Compound  Symmetry  Case  lab value  Method  Remark  Result
hcp gold  -  -  a = 2.9, c = 4.88 Å (diffraction); Au (fcc, Fm-3m): density 19.32 g/cm³ (273 K)  PBE  -  calculated density 18.18 g cm⁻³; mean distance to the closest neighbouring atom 2.921 angstrom; lattice parameter a 2.921 angstrom; c-axis lattice parameter 4.872 angstrom; average distance from the Au site to its 12 nearest neighbors 2.942 angstrom
GeN₄Sn₂  P2₁/m, #11  +3.6% shear strain between [100] and [010]  -  PBEsol  -  computed band gap 0.56 eV
AlGa₂InO₆  R3, #146  -  -  PBEsol  doubtful  hole eff. mass (directional harmonic avg.) 1.667 mₑ
Ge₂Hf₂NiPt  P4̄m2, #115  -1% biaxial strain in the (001) plane  -  PBE  -  lattice parameter a 4.197 angstrom; c-axis lattice parameter 6.141 angstrom; calculated density 11.61 g cm⁻³; mean distance to the closest neighbouring atom 2.566 angstrom; minimum first-shell distance around Pt 2.642 angstrom; longest center-to-vertex distance in the Pt coordination polyhedron 2.656 angstrom
In₂SSe  -  nanosheet, +2% uniaxial strain in its plane, at right angles to a shortest lattice vector  -  PBE0@PBE  -  ionization energy 6.95 eV
N₄O₄Ta₃V  Cm, #8  +3% uniaxial strain along [010]  -  r2SCAN  -  computed direct gap E_g,dir 1.578 eV
As₃Ga₂In₄Sb₃  Amm2, #38  -  -  PBEsol  -  N(E) within ~0.4 eV of E_F 0.313 states/eV per atom
InLuO₈Ta₂  P2, #3  -1.5% biaxial strain in the (001) plane  -  rSCAN  -  hole eff. mass (directional harmonic avg.) 1.534 mₑ
CoCuNi₂  R3m, #160  +1.2% uniaxial strain along [11-20]  -  PBEsol  -  N(E) within ~0.2 eV of E_F 1.098 states/eV per atom; average Fermi velocity 2.809 10⁵ m/s; spin polarization ratio near the Fermi energy -66.92 %; max. atomic spin moment m_s 1.646 μ_B
B1 lithium fluoride  -  -  volume 8.17 Å³/atom (diffraction)  PBE+D4  -  V/N 8.3 Å^3/atom
HfSn3O8  P2  -  -  PBEsol  -  average distance from the Sn site to its 6 nearest neighbors 2.079 angstrom
CdLi₂P₂Zn  R3m, #160  -4.5% uniaxial strain along [1-100]  -  PBE+D3  -  hole eff. mass (directional harmonic avg.) 0.236 mₑ